Task: estimate the r2SCAN result for triclinic BiB2O4Br [P-1].
Answer: cell volume per atom 14.7 Å³/atom

Q: What does r2SCAN give for BaFeCl5 [C2/c]?
A: The density is 3.42 g/cc, the ΔE vs. competing phases is 72 meV/atom and the cohesive energy is 3.71 eV per atom.

Q: What does r²SCAN+rVV10 give for CsIF [R-3m]?
A: The ΔEf is -1.93 eV per atom.

Q: What does r²SCAN+U+rVV10 give for orthorhombic Sr4FeO5 [Pmmm]?
A: The cell volume per atom is 15.8 Å³/atom.

Task: estimate the PBE force theorem, mean field result for tetragonal Fe2Co [I4/mmm] (transition: Curie).
Answer: mean-field Curie temperature from the magnetic force theorem 2255 K

Task: estimate the r2SCAN result for CuSb2 [Pa-3].
Answer: density 7.62 g/cc, ΔE vs. competing phases 103 meV/atom, cohesive energy 2.89 eV per atom and DOS at the Fermi level 0.42 per eV per atom

As measured, AgInTe2 (I-42d) has a volume of 33.02 Å³/atom (diffraction).
Task: estimate the r²SCAN+rVV10 result for AgInTe2 [I-42d].
Answer: cell volume per atom 33.5 Å³/atom

Q: What does r²SCAN+U+rVV10 give for orthorhombic Li2VCl4 [Imma]?
A: The maximum atomic magnetic moment μ_max is 2.48 μB, the magnetic polarization J is 0.00 T and the ferromagnetic stabilization energy relative to the lowest competing magnetic order is -12 meV per magnetic atom.

Task: estimate the r²SCAN+U result for cubic RbVCl3 [Pm-3m].
Answer: bulk elastic modulus 37 GPa

Q: What does PBE give for HoRh3B [Pm-3m]?
A: The ΔEf is -0.80 eV per atom.

Task: estimate the r²SCAN+rVV10 result for hexagonal CuTa3S6 [P6322].
Answer: magnetic moment per atom 0.00 μ_B/atom

Task: estimate the HSE06 result for triclinic TlC4Cl [P1].
Answer: calculated energy gap 0.34 eV

Q: What does PBE give for rhombohedral AgZn4As3 [R-3m]?
A: The density is 6.19 g/cc, the ΔE vs. competing phases is 84 meV/atom, the cohesive energy is 2.03 eV per atom and the DOS at the Fermi level is 0.097 per eV per atom.

Task: estimate the DD-r²SCANH with spin-orbit coupling result for monoclinic TlLu(CO3)2 [C2/c].
Answer: bandgap difference (lowest direct − fundamental, DD-r2SCANH) 0.23 eV

Q: What does r2SCAN give for orthorhombic Cs3YSb2 [Ibam]?
A: The ΔEf is -0.84 eV per atom.

Task: estimate the PBE result for triclinic CaY2SnO6 [P-1].
Answer: density 4.90 g/cc, ΔE vs. competing phases -1 meV/atom and cohesive energy 6.13 eV per atom